When rhombohedral In2LiZn (No. 166) is calculated with PET-MAD-S 1.6 (machine-learned potential), the bulk modulus K is 41 GPa.
We ran r²SCAN on tetragonal LaPd6Sb (No. 123) and found that its ΔH_f is -0.58 eV/atom.
We ran GGA-PBEsol on cubic H6PdRb2 (No. 225) (under biaxial strain of +0.5% in the (001) plane) (remark: doubtful) and found that its electron band mass is 0.71 m_e.
When hexagonal AsAuSr (No. 187) (biaxially strained by +2.4% in the (0001) plane, cell otherwise fixed) is calculated with r²SCAN, the avg. NN distance r_NN is 2.895 Å, the d_min(Au–first shell) is 2.632 Å and the longest Au–X distance (X = first-shell neighbor) is 2.632 Å.
We ran MN12-SX on monoclinic Pb6S2SeTe3 (No. 12) and found that its theoretical bandgap energy is 1.33 eV.
We ran rev-vdW-DF2 on monoclinic Se7Ta2TeTi2 (No. 6) and found that its ΔH_f is -0.92 eV/atom.
When orthorhombic dichlorodifluoromethane (No. 43) is calculated with G0W0+BSE, the exciton binding energy (lowest direct state) is 3.421 eV, the lowest optically allowed excitonic transition energy is 9.124 eV and the n at 589 nm including e–h interaction is 1.523.
When hexagonal N2PbSn4Zn (No. 187) is calculated with r²SCAN, the D(E) averaged from about 0.2 eV below to about 0.2 eV above E_F is 0.289 states/eV per atom.
We ran PET-MAD-S 1.6 (machine-learned potential) on tetragonal CuP2Si (No. 122) and found that its bulk modulus K is 93 GPa.
We ran optB88-vdW on rhombohedral boron nitride and found that its hole eff. mass (directional harmonic avg.) is 0.944 m_e.
We ran PET-OMat-S (machine-learned potential) on Ta4VMn5 (P4/mmm) (-1% biaxial strain in the (001) plane) and found that its elastic strain energy is 4.169 meV atom⁻¹ and its average in-plane stress (tensile positive) is -4.867 GPa.
When cubic sodium selenoantimonate (No. 217) (under 6 GPa) is calculated with GGA-PBEsol (remark: doubtful), the total (electronic + ionic) dielectric constant is 12.6.
We ran HISS on DyNbO4 (C2/c) and found that its theoretical bandgap energy is 5.98 eV. As measured, it has an optical gap of 4.93 eV (from a fit with excitons, not a Tauc plot, at room temperature, by diffuse reflectance, on a powder).
When HgBe3S3Se (Pmm2) is calculated with PET-OMat-S (machine-learned potential), the lowest q = 0 optical phonon frequency ν_opt (minus sign if imaginary) is 40.31 cm⁻¹.
We ran HSE on La2LuAlO6 (I4/m) and found that its lowest photon energy hν with α ≥ 10 μm⁻¹ is 6.602 eV, its optical reflectivity at a wavelength of 589 nm is 11.58 %, its refractive index at 589 nm is 2.032, its extinction coefficient κ (λ = 589 nm) is 0.000, its refractive index at 193 nm is 2.663 and its extinction coefficient κ (λ = 193 nm) is 0.114.
When tetragonal Bi2OSr4 (No. 107) is calculated with r2SCAN0, the average volume per atom is 31.5 Å³/atom.